Computed values

## Na in C2/m
PET-OMAD-S (machine-learned potential) results
remark: doubtful
Hill shear modulus: 2.77 GPa
VRH-averaged elastic modulus E: 7.46 GPa
structural energy difference ΔE relative to the bcc phase: -1.35 meV/atom
ν_VRH: 0.345
vL (polycrystal): 3.345 km s⁻¹
transverse wave speed cT in a polycrystalline solid: 1.626 km s⁻¹
experiment: Na (Im-3m): Poisson's ratio 0.361 (Voigt-Reuss-Hill average of measured elastic constants), transverse speed of sound 1620 m/s (at 12 MHz); Na (bcc, Im-3m): shear modulus 2.53 GPa (298 K), Young's modulus 6.8 GPa (298 K), longitudinal speed of sound 3310 m/s

## rock-salt ZrC in Fm-3m, +3% biaxial strain in the (001) plane, other dimensions held
r²SCAN results
electronic density of states near the Fermi level (within about 0.2 eV): 0.134 states/eV per atom
ħω_p (directional average): 3.180 eV
intraband plasma energy for polarisation parallel to the basal plane: 3.190 eV
ħω_p,c: 3.160 eV
direction-averaged ρλ: 33.16 10⁻¹⁶ Ω m²
in-plane ρλ product: 32.78 10⁻¹⁶ Ω m²

## GaAl3Sb4 in I-42m
PET-OMat-S (machine-learned potential) results
atomic volume: 30.2 Å³/atom

## ZnSe, pressurized to 2 GPa
r²SCAN+D3(BJ) results
theoretical lowest direct bandgap: 2.061 eV
experiment: ZnSe (F-43m) at ambient pressure: band gap 2.6 eV (300 K)

## ScYGaN3 in P3m1
GGA-PBEsol results
ΘD (elastic): 545.5 K

## Li in Fm-3m, biaxially strained by +3.6% in the (110) plane
r²SCAN results
electron-phonon coupling constant λ: 0.339
mean free path of electrons at 300 K: 12.95 nm
experiment: unstrained Li (phase not stated): electron–phonon coupling constant 0.45 (point-contact (transport-like) lambda, free-electron model, point-contact spectroscopy)

## AlGaN2 in R-3m
HSE results
theoretical bandgap energy: 3.73 eV

## α-CsCl, pressurized to 3 GPa
GGA-PBEsol results
a-axis lattice constant: 3.914 Å
density: 4.662 g/cc
mean distance to the closest neighbouring atom: 3.390 Å
minimum first-shell distance around Cl: 3.390 Å
first-shell Cl bond distance (max.): 3.390 Å
volumetric change: -11.12 %
experiment: CsCl (CsCl structure, Pm-3m) at ambient pressure: density 3.988 g/cm³ (298 K, X-ray density, X-ray diffraction); CsCl (CsCl type, Pm-3m) at ambient pressure: a = 4.12 Å (from d-spacing of (100), powder X-ray diffraction)